DFT results

Compound & Symmetry & System & Theory & Remark & Calculated band gap [eV] & experiment \\
\hline
r-BN & - & external pressure of 3 GPa & DD-r2SCANH & - & 6.16 & BN (3-layer polytype, R3m) at ambient pressure: optical gap = 5.95 eV (8 K, micro-photoluminescence) \\
Cs2H2FBr3 & Fmm2 & - & DFT (LDA) & - & 3.90 & - \\
Rb2Li2SnO4 & C2/m & - & PBEsol+D3(BJ) & - & 2.61 & - \\
rhombohedral In$_{4}$Ga$_{3}$P$_{3}$As$_{4}$ & R3m & uniaxial strain ε = +1.5% along [0001] & DFT-HSE06 & - & 0.59 & - \\
PbAg2Se2 & I4/mmm & - & MS2 & - & 0.23 & - \\
trigonal Pb$_{5}$SnSe$_{6}$ & P-3m1 & - & DFT-HSE06 & - & 0.57 & - \\
tetragonal Mg$_{2}$La$_{2}$Pd & I4/mmm & (001) plane strained biaxially by -1.5% & HSEsol & - & 0.00 & - \\
double perovskite Ba$_{2}$LuBiO$_{6}$ & - & - & OFR2 & - & 1.78 & - \\
NaLaSn2O6 & R3 & - & vdW-DF-C09 & - & 2.07 & - \\
ZrTi2S3Se3 & P3m1 & on the lattice of ZrSn2S3Se3 & HSE06+D3(BJ) & - & 0.78 & - \\
cubic BaFeO3 & Pm-3m & - & DFT (LDA) & - & 0.00 & - \\
InI & Cmme & - & HSE06+D3(BJ) & - & 0.00 & - \\
TaMoNiAl & F-43m & - & SOGGA11 & - & 0.00 & - \\
ZrPd2Cd & Fm-3m & - & DFT-PBEsol & - & 0.00 & - \\
orthorhombic BaCd$_{2}$O$_{3}$ & Immm & - & DFT-HSE06 & - & 1.86 & - \\
tetragonal Ti$_{6}$Ga$_{2}$C & P4/mmm & uniaxial strain ε = +2% along [001] & DFT-HSE06 & - & 0.00 & - \\
orthorhombic Sr$_{4}$InGa$_{5}$Si$_{2}$ & Imm2 & constrained to the Ba$_{4}$InGa$_{5}$Si$_{2}$ lattice & DFT-HSE06 & - & 0.00 & - \\
rhombohedral Y$_{2}$In$_{2}$S & R-3m & (0001) plane strained biaxially by -1% & r2SCAN+D3(BJ) & - & 0.00 & - \\
rhombohedral Al$_{5}$P$_{3}$Sb$_{2}$ & R3m & under biaxial strain of -4.5% in the (10-10) plane, other dimensions fixed & DFT-r2SCAN & - & 0.00 & - \\
YAgGa & P63/mmc & - & DFT-PBEsol & - & 0.00 & - \\
monoclinic MgP$_{2}$O$_{6}$ & C2/m & - & DFT-r2SCAN & - & 5.90 & - \\
orthorhombic Pt$_{5}$PdSi$_{3}$ & Amm2 & - & DFT-HSE06 & - & 0.00 & - \\
cubic Cu$_{3}$As & Pm-3m & - & r2SCAN0 & - & 2.37 & - \\
orthorhombic Hf$_{6}$CuAg$_{5}$ & Cmm2 & - & DFT (LDA) & - & 0.00 & - \\
cubic LiAu$_{2}$Sn & Fm-3m & - & r2SCAN+rVV10 & - & 0.00 & - \\
NiAs-type VS & P6$_{3}$/mmc & - & TPSS & - & 0.00 & - \\
Rb3Bi3Te2SSe3 & Cm & on the lattice of K3Bi3Te2SSe3 & PBEsol+D3 & - & 0.95 & - \\
trigonal NaScCdCl$_{6}$ & P3 & - & DFT-HSE06 & - & 3.89 & - \\
triclinic V$_{2}$O$_{5}$ & P-1 & uniaxial strain ε = -1% along [100] & rVV10 & doubtful & 1.70 & unstrained V2O5 (Pmmn): optical gap = 2.31 eV (powder, diffuse reflectance) \\
tetragonal Ga$_{2}$AlP$_{3}$ & I-4m2 & external pressure of 4.5 GPa & DFT-HSE06 & - & 2.20 & - \\
RbK4AuSb2 & R-3m & - & DFT-HSE06 & - & 1.48 & - \\
triclinic Sn$_{3}$PbCl$_{4}$I$_{4}$ & P1 & - & DFT-HSE06 & - & 2.95 & - \\